Computed values

Ga1 In1 Se4 Zn1 (I4̄, No. 82) / r²SCAN / average volume per atom 26.1 Å³/atom
Lu4C3 (I-43d) / r²SCAN / average volume per atom 15.6 Å³/atom
ordered Ga₀.₆Al₀.₄Sb₀.₂As₀.₈ (Cm, No. 8) / r²SCAN+rVV10 / average volume per atom 23.7 Å³/atom
LuIrH (P4/mmm) / r²SCAN+rVV10 / average volume per atom 13.2 Å³/atom
Ca3SnO (P63/mmc) / HSE06 / average volume per atom 22.9 Å³/atom; vs measured: Ca3SnO (Pm-3m): volume = 22.59 Å³/atom (diffraction)
Al1 Zr3 (Pm3̄m, No. 221) / r²SCAN / average volume per atom 21.0 Å³/atom; vs measured: volume = 21.18 Å³/atom (diffraction)
In2Te3 (R-3c) / r²SCAN+rVV10 / average volume per atom 32.2 Å³/atom; vs measured: In2Te3 (F-43m): volume = 35.18 Å³/atom (diffraction)
Cs5 Sc1 Te8 (I4̄, No. 82) / r²SCAN+rVV10 / average volume per atom 47.8 Å³/atom
Bi2Te3 (R3m) / rev-vdW-DF2 / average volume per atom 35.1 Å³/atom; vs measured: Bi2Te3 (R-3m): volume = 33.95 Å³/atom (diffraction)
RbAlSi2O6 (C2221) / LDA / average volume per atom 14.9 Å³/atom
Ba1 Pt1 S2 (P4/mbm, No. 127) / r²SCAN+rVV10 / average volume per atom 22.9 Å³/atom
Ca1 Ga4 O7 (C2/c, No. 15) / r²SCAN+rVV10 / average volume per atom 13.4 Å³/atom; vs measured: volume = 13.36 Å³/atom (diffraction)
MgCuSn (F-43m) / r²SCAN / average volume per atom 19.6 Å³/atom; vs measured: volume = 20.09 Å³/atom (diffraction)
As1 La1 S1 (P2₁/m, No. 11) / r²SCAN+D4 / average volume per atom 24.0 Å³/atom
Ba2 Bi2 Li1 Sb1 (I4mm, No. 107) / r²SCAN+rVV10 / average volume per atom 33.5 Å³/atom
Bi2 Mg1 Ni2 Zr1 (I4̄2d, No. 122) / r²SCAN+rVV10 / average volume per atom 19.8 Å³/atom